Computed values

LuAl (space group Pm-3m) | r²SCAN+SOC | volume 21.2 Å³ per atom
Si5C (space group P3m1), under biaxial strain of +1.6% in the (0001) plane, other dimensions fixed | optPBE-vdW | density of states within about 0.2 eV of the Fermi level 0.052 states/eV per atom | energy relative to the unstrained cell 6.066 meV/atom | mean in-plane stress, positive in tension 3.449 GPa
FeSi2 (space group P42/mnm) | SevenNet-0 (machine-learned potential) | lowest optical phonon at the zone centre (negative if imaginary) -156.9 cm⁻¹
Ge2SSeTe2 (space group P3m1) | rVV10+SOC | density of states within about 0.2 eV of the Fermi level 0.699 states/eV per atom
YCo2Sn (space group I4/mmm), on the lattice of YRh2Sn | MACE-MPA-0 (machine-learned potential) (remark: doubtful: it relaxed to a cell whose proportions differ from the given one's by over 8%) | lowest optical phonon at the zone centre (negative if imaginary) 109.5 cm⁻¹
Cs3Ag2AuCl6 (space group C2/m) | RS-DDH | calculated band gap 7.19 eV
FeGeN2 (space group P63/mmc) | DFT-r2SCAN (remark: without LO-TO splitting) | top optical phonon 738 cm⁻¹
Cd2Sn2P3Sb (space group C2), +4.5% equibiaxial strain in (010) | DFT-PBEsol | volume 28.0 Å³ per atom
Zr2NbMoC3 (space group R3m) | DFT-PBEsol | lowest optical phonon at the zone centre (negative if imaginary) 80.09 cm⁻¹ | resistivity from phonons at 300 K (in the basal plane) 39.98 μΩ cm | resistivity from phonons at 300 K (along c) 158.0 μΩ cm | electron-phonon coupling constant λ 0.531 | electrons' mean free path at 300 K 3.500 nm
Pb5Mg2S5Se2 (space group R3m) | DFT-r2SCAN | volume 24.9 Å³ per atom
In6NP4As (space group R3), under biaxial strain of +2% in the (0001) plane, other dimensions fixed | DFT-PBEsol | lowest optical phonon at the zone centre (negative if imaginary) 52.80 cm⁻¹
ordered CdS0.5Te0.5 (space group Pmn21), at p = 1.5 GPa | DFT (LDA) | volume 27.5 Å³ per atom
TaW3 (space group Cmcm) | DFT-PBEsol | energy of formation -0.09 eV per atom
LaY4Cu (space group P4/mmm) | DFT-PBEsol | resistivity times mean free path, ρλ (in the basal plane) 10.40 10⁻¹⁶ Ω m² | resistivity times mean free path, ρλ (along c) 23.23 10⁻¹⁶ Ω m² | Poisson's ratio (Hill average) 0.289 | longitudinal speed of sound in a polycrystal 3.685 km/s | transverse speed of sound in a polycrystal 2.008 km/s | elastic Debye temperature 219.8 K
Hf2SnPtSe8 (space group P3m1) | vdW-DF-cx | calculated smallest direct gap 0.983 eV
OsOBr2 (space group Immm) | r²SCAN+D3(BJ) (remark: without LO-TO splitting) | top optical phonon 840 cm⁻¹
Cs2NaAlF6 (space group Fm-3m) | DFT-PBEsol (remark: without LO-TO splitting) | top optical phonon 521 cm⁻¹
SrCuSeF (space group P4/nmm), -1% uniaxial strain along [110] | HISS | calculated smallest direct gap 2.963 eV | energy relative to the unstrained cell 0.386 meV/atom | uniaxial stress, positive in tension -0.680 GPa [experiment: SrCuSeF (P4/nmm): optical gap = 2.8 eV (at an unstated temperature, by optical transmission, on a film)]
InAlB2Sb2P2 (space group Pmm2) | DFT-HSE06 | energy of formation 0.12 eV per atom
ordered CSi0.5Ge1.5 (space group Imm2) | rev-vdW-DF2 (remark: doubtful: it includes the strain energy of another functional's geometry) | energy of formation 0.78 eV per atom
Ta3W5 (space group P4/mmm) | r²SCAN+SOC | volume 16.6 Å³ per atom
LiSn2I5 (space group C2), +1% uniaxial strain along [100] | mBEEF | uniaxial stress, positive in tension 0.161 GPa
Mn3N (space group P-6m2) | DFT-PBEsol | energy of formation -0.40 eV per atom [experiment: Mn3N (phase not stated): formation enthalpy = -31.2 kcal/mol (298 K)]
Sc2InGaN4 (space group P3m1), uniaxially strained by +0.8% along [0001] | DFT-HSE06 | calculated smallest direct gap 2.443 eV
PdSn2 (space group Fm-3m) | DFT-PBEsol | bulk modulus 92 GPa
Zr2TaIr (space group P42/mmc) | HSEsol | volume 18.1 Å³ per atom
LuTaSe4 (space group P2/c), ε = -3% along [010], all other strain components zero | DFT-HSE06 | mean distance to the nearest neighbour 2.551 Å | shortest distance from Lu to its first shell of neighbours 2.847 Å | longest distance from Lu to its first shell of neighbours 2.982 Å
SrNiTeO6 (space group P312), +3.6% equibiaxial strain in (0001) | DFT-r2SCAN | volume 13.7 Å³ per atom
WTlOBr4 (space group C2/m), under biaxial strain of +1.6% in the (100) plane, other dimensions fixed | DFT-HSE06 | calculated band gap 0.00 eV
TaSe2H (space group R3m) | PET-OMAD-S+D3(BJ) (machine-learned potential) | volume 15.5 Å³ per atom
TaPd2P2 (space group P-3m1) | DFT-HSE06 | calculated band gap 0.00 eV
CoPdCu2N (space group P4/mmm) | AM05 | calculated band gap 0.00 eV